First-principles data

We ran PBEsol on VPbO$_{4}$ (space group Cmmm) (remark: not the ground state) and found that its ρ$_{calc}$ is 7.434 g/cm3, its nearest-neighbor distance averaged over all atoms is 1.948 Å, its lattice parameter a is 6.727 Å, its b is 6.757 Å, its length of lattice vector c is 3.166 Å and its avg. NN distance at the Pb site (6 neighbors) is 2.194 Å.
When hcp Cd (+1% biaxial strain in the (0001) plane) is calculated with MACE-MPA-0 (machine-learned potential), the strain energy E$_{s}$ is 0.758 meV/atom and the average in-plane stress (tensile positive) is 0.438 GPa.
We ran SevenNet-0 (machine-learned potential) on CuSbOS (space group R3m) and found that its lowest ω$_{opt}$(Γ) (< 0 if imaginary) is 54.61 1/cm.
When Nb$_{5}$CN$_{4}$ (space group R$\bar{3}$m) (at 6 GPa) is calculated with revTPSS, the DOS within ~0.2 eV of E$_{F}$ is 0.406 states/eV per atom.
We ran PBE+D3(BJ) on TiF$_{2}$Br$_{2}$ (space group Cmmm) (+2% biaxial strain in the (010) plane, other dimensions held) and found that its average in-plane stress (tensile positive) is 2.683 GPa.
When Au$_{2}$Ag (space group P6$_{3}$/mmc) is calculated with PBEsol, the formation energy per atom is 0.04 eV per atom.
We ran PBEsol on SrGa$_{2}$ (space group P6/mmm) (remark: doubtful) and found that its DOS within ~0.2 eV of E$_{F}$ is 0.452 states/eV per atom and its average Fermi velocity is 5.299 10⁵ m/s.
When TiMoSi$_{2}$ (space group Pmm2) is calculated with PBEsol, the volume is 14.3 Å^3/atom.
We ran PBE on defect chalcopyrite ZnAl$_{2}$Se$_{4}$ (-2% uniaxial strain along [001]) and found that its volume is 24.7 Å^3/atom. When unstrained ZnAl2Se4 (I-4) is measured, the volume is 23.58 Å³/atom (diffraction).
We ran r²SCAN on MgAg$_{2}$ (space group P6$_{3}$/mmc) (remark: doubtful: the k-mesh, or the interpolation on it, may be too coarse) and found that its DOS within ~0.4 eV of E$_{F}$ is 0.357 states/eV per atom.
When KLaHf$_{2}$O$_{6}$ (space group I$\bar{4}$2m) is calculated with MACE-MPA-0 (machine-learned potential), the volume is 13.8 Å^3/atom.
We ran PBE+D3(BJ) on ordered W$_{0.5}$Mo$_{0.5}$Te$_{2}$ (space group P2$_{1}$/m) (+1.6% biaxial strain in the (001) plane) and found that its volume is 24.9 Å^3/atom.